Q: What does r²SCAN0 give for trigonal ordered In0.25Ga0.75P (space group P3m1, #156) (-2.4% biaxial strain in the (10-10) plane)?
A: The computed energy band gap is 2.33 eV.

Q: What does hybrid DFT (HSE06) give for tetragonal WNi3In2 (space group P4/mmm, #123)?
A: The lowest q = 0 optical phonon frequency ν_opt (minus sign if imaginary) is 84.54 cm⁻¹.

Q: What does PET-OMat-S (machine-learned potential) give for Al2BAs3 (space group P3m1) (at 3 GPa)?
A: The mean atomic volume is 19.7 Å^3/atom.

Q: What does MACE-MPA-0+D3(BJ) (machine-learned potential) give for rhombohedral ordered ZnS0.2Se0.8 (space group R3m, #160) (-2.4% biaxial strain in the (11-20) plane)?
A: The mean atomic volume is 21.5 Å^3/atom.

Task: estimate the PET-OMAD-S (machine-learned potential) result for B2 AlIr.
Answer: mean atomic volume 13.4 Å^3/atom

Q: What does DFT (LDA) give for orthorhombic ScZr4Al (space group Cmmm, #65) (remark: doubtful: it includes the strain energy of another functional's geometry)?
A: The ΔE_f is -0.17 eV atom⁻¹.

Q: What does PET-OMAD-S (machine-learned potential) give for rhombohedral ZnHgTi2O6 (space group R3, #146) (+2.4% uniaxial strain along [0001])?
A: The elastic strain energy is 2.988 meV/atom and the uniaxial stress (tension positive) is 3.620 GPa.

Q: What does DFT-PBEsol give for orthorhombic V6Cu3Ag (space group Amm2, #38)?
A: The mean atomic volume is 12.9 Å^3/atom.

Task: estimate the DFT (r2SCAN) result for AlIn3Te4 (space group I422).
Answer: mean atomic volume 32.1 Å^3/atom

Q: What does vdW-DF3-opt2 give for hexagonal BaZn2 (space group P6/mmm, #191) (remark: doubtful: it includes the strain energy of another functional's geometry)?
A: The ΔE_f is -0.23 eV atom⁻¹.

Q: What does DFT-PBEsol give for rhombohedral CsErS2 (space group R-3m, #166) (remark: without LO-TO splitting)?
A: The top zone-centre optical mode is 259 cm⁻¹.

Task: estimate the hybrid DFT (HSE06) result for tetragonal CaAgAs (space group I4/mmm, #139) (on the lattice of CaLiAs) (remark: without LO-TO splitting).
Answer: top zone-centre optical mode 202 cm⁻¹

Task: estimate the DFT (LDA) result for orthorhombic BaPbHf2O6 (space group Imm2, #44).
Answer: average ε_∞ 5.333 and isotropically averaged refractive index n(λ → ∞) 2.309

Task: estimate the DFT (r2SCAN) result for tetragonal zinc aluminum selenide (ZnAl2Se4) (space group I-42m, #121) (+2% biaxial strain in the (110) plane) (remark: without LO-TO splitting).
Answer: top zone-centre optical mode 402 cm⁻¹

Q: What does DFT (r2SCAN) give for zinc-blende GaSb (space group F-43m) (+0.8% biaxial strain in the (111) plane)?
A: The lowest q = 0 optical phonon frequency ν_opt (minus sign if imaginary) is 218.8 cm⁻¹, the direction-averaged lattice contribution to the thermal conductivity at 300 K is 34.53 W/mK, the κ_ph(300 K) perpendicular to the c axis is 33.82 W/mK, the c-axis κ_lat at 300 K is 35.95 W/mK and the average lattice thermal conductivity of the isotopically pure crystal at 300 K is 35.38 W/mK.
As measured, unstrained GaSb (cubic, F-43m) has a thermal conductivity of 0.35 W/(cm K) (298 K). As measured, unstrained GaSb (zincblende, F-43m) has a thermal conductivity of 0.35 W/(cm K), or 35 W/(m K) (300 K) and a thermal conductivity of 0.33 W/(cm K), or 33 W/(m K).

Task: estimate the PET-OMAD-S (machine-learned potential) result for tetragonal gallium niobate (GaNbO4) (space group I-4, #82).
Answer: mean atomic volume 25.0 Å^3/atom
Experiment gives GaNbO4 (C2) a volume of 12.59 Å³/atom (diffraction).

Task: estimate the hybrid DFT (HSE06) result for trigonal lithium indium telluride (LiInTe2) (space group P-3m1, #164).
Answer: computed direct gap E_g,dir 1.506 eV, direction-averaged hole mass m_h (harmonic mean) 0.336 m_e, isotropic shear modulus μ (Hill approximation) 13.91 GPa, Hill Young's modulus E_H 36.81 GPa, C11 69.86 GPa and C12 32.23 GPa
Experimentally, LiInTe2 (chalcopyrite, I-42d) has a band gap of 1.46 eV.

Q: What does PBEsol+DMFT give for BaHfRuAs2 (space group I-4m2) (on the lattice of BaTaRuAs2)?
A: The largest screened d-shell local moment in the paramagnetic phase is 0.204 Bohr magnetons, the maximum equal-time d-shell moment is 1.512 Bohr magnetons and the quasi-particle mass in units of the bare band mass is 1.164.

Task: estimate the r²SCAN+D3(BJ) result for monoclinic Bi3SbS3Te3 (space group Pm, #6).
Answer: ΔE_f -0.34 eV atom⁻¹

Q: What does r²SCAN+SOC give for hcp cadmium (space group P63/mmc, #194) (at 6 GPa) (remark: doubtful)?
A: The Fermi-surface average of v_F is 11.79 10⁵ m/s.

Task: estimate the DFT-PBEsol result for hexagonal TiPtIn (space group P63/mmc, #194) (remark: without LO-TO splitting).
Answer: top zone-centre optical mode 246 cm⁻¹

Task: estimate the PET-OMat-S (machine-learned potential) result for orthorhombic Na2GeBrCl3 (space group Amm2, #38).
Answer: highest Γ-point phonon frequency of the simulation cell 205.3 cm⁻¹

Q: What does PBEsol+DMFT give for Na2NiO2 (space group P-3m1)?
A: The largest screened d-shell local moment in the paramagnetic phase is 1.787 Bohr magnetons, the maximum equal-time d-shell moment is 1.852 Bohr magnetons and the quasi-particle mass in units of the bare band mass is 2.754.

Q: What does r²SCAN+D4 give for monoclinic In3Al3P5As (space group Cm, #8)?
A: The ΔE_f is -0.52 eV atom⁻¹.

Q: What does mBEEF give for tetragonal Cd2SnSiP4 (space group I-4, #82) (+1.2% biaxial strain in the (110) plane)?
A: The mean atomic volume is 23.7 Å^3/atom.

Task: estimate the PET-OMat-S (machine-learned potential) result for tetragonal Mn2InGe (space group I4mm, #107).
Answer: lowest q = 0 optical phonon frequency ν_opt (minus sign if imaginary) 77.66 cm⁻¹

Task: estimate the PET-OMat-S (machine-learned potential) result for orthorhombic ZrSiGe2O8 (space group Immm, #71) (at 5 GPa).
Answer: lowest q = 0 optical phonon frequency ν_opt (minus sign if imaginary) -159.2 cm⁻¹

Task: estimate the rVV10 result for monoclinic ScAlCl6 (space group C2, #5).
Answer: isotropic shear modulus μ (Hill approximation) 10.10 GPa, Hill Young's modulus E_H 25.97 GPa and Poisson's ratio ν_H in the Hill approximation 0.286

Task: estimate the r²SCAN+D3(BJ)-ATM result for NaLi2BiBr6 (space group R-3) (remark: without LO-TO splitting).
Answer: top zone-centre optical mode 258 cm⁻¹

Task: estimate the hybrid DFT (HSE06) result for MgHfAsP (space group P2/m).
Answer: mean atomic volume 19.6 Å^3/atom

Task: estimate the r²SCAN+D3(BJ) result for orthorhombic BeCdSeTe (space group Pmm2, #25) (+1.5% biaxial strain in the (100) plane).
Answer: computed energy band gap 1.26 eV

Task: estimate the DFT (r2SCAN) result for tetragonal RhGa2 (space group I4/mcm, #140) (remark: doubtful).
Answer: ΔE_f -0.50 eV atom⁻¹